First-principles data

| Crystal | Symmetry | Case | Theory | Cell volume per atom [Å³ per atom] | observed |
|---|---|---|---|---|---|
| In2Hf2O7 | C2/m | pressure: 5 GPa | PET-MAD-S 1.6 (machine-learned potential) | 14.0 | - |
| InGaO3 | R-3 | ε_biax = +1% in the (0001) plane | GGA-PBE | 11.7 | unstrained InGaO3 (P63/mmc): volume 11.42 Å³/atom (diffraction) |
| hafnium zirconate (HfZrO4) | Pc | - | GGA-PBEsol | 11.5 | - |
| CuAu-ordered InGaSb2 | P-4m2 | - | GGA-PBE | 33.2 | - |
| TiNbC2 | R-3m | - | SevenNet-0 (machine-learned potential) | 10.8 | - |
| PbSc2TiO6 | R32 | pressure: 9 GPa | PET-MAD-S 1.6+D3(BJ) (machine-learned potential) | 11.8 | - |
| Na4CuPdF8 | P-1 | +1.2% biaxial strain in the (001) plane | r²SCAN | 12.7 | - |
| hexagonal Laves phase ZrOs2 | - | - | r²SCAN | 16.7 | volume 16.57 Å³/atom (diffraction) |